Simulation summary

| Compound | Case | measured | Method | Calculated VBM–CBM gap [eV] |
|---|---|---|---|---|
| huanzalaite (MgWO₄) | +3.38% [100]/[010] shear strain | unstrained MgWO4 (wolframite, monoclinic, P2/c): band gap = 4.06 eV | PBEsol | 3.39 |